Computed values

[DFT (r2SCAN)] CrIr2Zn in P63/mmc: heat of formation = -0.19 eV atom⁻¹
[r2SCAN+U] rhombohedral Rb3VCl6 in R-3m, rhombohedral: heat of formation = -1.96 eV atom⁻¹
[r2SCAN+rVV10] Ba3CaP2Cl2 in Cm: heat of formation = -1.96 eV atom⁻¹
[DFT (r2SCAN)] Na3NbO4 in I-42m: heat of formation = -2.37 eV atom⁻¹
[DFT-PBE] cryolite-type Na3AlH6: heat of formation = -0.18 eV atom⁻¹; vs experimental value: formation enthalpy = -238 kJ/mol
[HSE06+D3] cubic Tl2GeBr6 in Fm-3m, cubic: heat of formation = -0.75 eV atom⁻¹
[DFT (r2SCAN)] monoclinic Mg3H(BH4)5 in Cc, monoclinic: heat of formation = -0.24 eV atom⁻¹
[DFT (LDA)] NbMnAs in Pnma: heat of formation = -0.48 eV atom⁻¹
[r2SCAN+U] tetragonal K3Mn2F7 in I4/mmm, tetragonal: heat of formation = -3.02 eV atom⁻¹
[r2SCAN+D4] monoclinic PCl3 in P21, monoclinic: heat of formation = -0.86 eV atom⁻¹
[DFT (r2SCAN)] rhombohedral RbTaF6 in R-3, rhombohedral: heat of formation = -3.52 eV atom⁻¹
[DFT (r2SCAN)] tetragonal CuHgPS4 in I-4, tetragonal: heat of formation = -0.31 eV atom⁻¹
[DFT (r2SCAN)] tetragonal Mn2TlAsTe in P4/mmm, tetragonal: heat of formation = -0.42 eV atom⁻¹
[DFT (LDA)] trigonal Fe(CN)2 in P-31m, trigonal: heat of formation = 0.33 eV atom⁻¹
[DFT-PBE] orthorhombic WBeB in Pnma, orthorhombic: heat of formation = -0.31 eV atom⁻¹
[r2SCAN+rVV10] tetragonal VSbO4 in I41md, tetragonal: heat of formation = -2.14 eV atom⁻¹
[DFT (r2SCAN)] Ac2VReO6 in Fm-3m: heat of formation = -2.85 eV atom⁻¹
[DFT (r2SCAN)] CaFe2S4 in C2/c: heat of formation = -1.05 eV atom⁻¹
[r2SCAN+rVV10] rhombohedral Ca2La2O2S3 in R-3m, rhombohedral: heat of formation = -3.05 eV atom⁻¹
[r2SCAN+rVV10] Rb2AgFeBr6 in I4/m: heat of formation = -1.19 eV atom⁻¹
[DFT-PBE] Pb2HfO4 in C2/c: heat of formation = -2.07 eV atom⁻¹
[DFT (r2SCAN)] hexagonal GdFe3CoB in P6/mmm, hexagonal: heat of formation = -0.16 eV atom⁻¹
[r2SCAN+rVV10] trigonal Hf2BF2 in P-3m1, trigonal: heat of formation = -2.28 eV atom⁻¹
[DFT (r2SCAN)] orthorhombic RbSnI3 in Cmcm, orthorhombic: heat of formation = -1.02 eV atom⁻¹
[DFT-PBE] tetragonal AgAlSi2S6 in I-42d, tetragonal: heat of formation = -0.69 eV atom⁻¹
[r2SCAN+rVV10] tetragonal Rb2LiAsS4 in I-42m, tetragonal: heat of formation = -1.01 eV atom⁻¹
[r2SCAN+rVV10] tetragonal ReN2Cl4 in I4/m, tetragonal: heat of formation = -0.58 eV atom⁻¹
[r2SCAN+U] Rb3CoF6 in Immm: heat of formation = -2.71 eV atom⁻¹
[DFT (r2SCAN)] tetragonal Li3Hg in I4/mmm, tetragonal: heat of formation = -0.28 eV atom⁻¹
[DFT (r2SCAN)] tetragonal Li2NiF6 in P42/mnm, tetragonal: heat of formation = -2.43 eV atom⁻¹
[DFT-PBE] tetragonal ScTi4PdBi2 in I4/mcm, tetragonal: heat of formation = -0.23 eV atom⁻¹
[DFT (r2SCAN)] cubic TaO in Fm-3m, cubic: heat of formation = -0.97 eV atom⁻¹